## wilkmanite (Ni3Se4) in C2/m, (101) surface
DFT (r2SCAN) results
work function φ: 5.32 eV

## LaBa<sub>2</sub>As<sub>2</sub>Cl in P-3m1, trigonal, (01-12) facet
DFT (r2SCAN) results
surface energy per unit area: 0.41 J/m^2

## germanium(IV) selenide in Ibam, orthorhombic
HSE06+D3 results
net magnetization: 0.00 μ_B/atom

## Zr3Al2 in P4/mbm
DFT (r2SCAN) results
ΔH<sub>f</sub>: -0.44 eV per atom
experiment: Zr3Al2 (tetragonal Zr3Al2 type (tP20), P42/mnm): formation enthalpy = -245 kJ/mol (298 K, solution calorimetry in liquid Al)

## Rb2K3TlCd2Ga2Se8 in P21
DFT (r2SCAN) results
net magnetization: 0.00 μ_B/atom

## calcite-type scandium orthoborate in R-3c, rhombohedral, (10-17) facet
r²SCAN+rVV10 results
surface energy per unit area: 1.41 J/m^2

## orthorhombic perovskite iron titanium trioxide
r²SCAN+U results
shear modulus μ: 96 GPa
elastic modulus: 252 GPa

## AlIrY<sub>2</sub>H<sub>12</sub> in R3m, rhombohedral
r²SCANh results
volume per atom: 9.8 Å^3/atom

## Ge<sub>2</sub>As<sub>2</sub>S<sub>7</sub> in Fdd2, orthorhombic, (100) facet
DFT (r2SCAN) results
surface energy per unit area: 0.34 J/m^2

## ZrHfMg in I4mm, tetragonal, start: PBEsol
G₀W₀@PBEsol results
G0W0/PBEsol hot-electron lifetime at 2 eV: 4.6 fs
electron IMFP at 2 eV from PBEsol-based G0W0: 1.5 nm
G0W0/PBEsol hot-hole lifetime at 2 eV: 3.1 fs
hole inelastic mean free path at 2 eV (G0W0 on top of PBEsol): 1.1 nm
electron IMFP at 5 eV from PBEsol-based G0W0: 0.4 nm

## Ge<sub>4</sub>SiO<sub>4</sub>TeSe<sub>5</sub> in C2, monoclinic
hybrid DFT (HSE06) results
calculated E<sub>gap</sub>: 2.82 eV

## GaCs<sub>2</sub>P in P-62m, hexagonal
DFT (r2SCAN) results
volume per atom: 42.5 Å^3/atom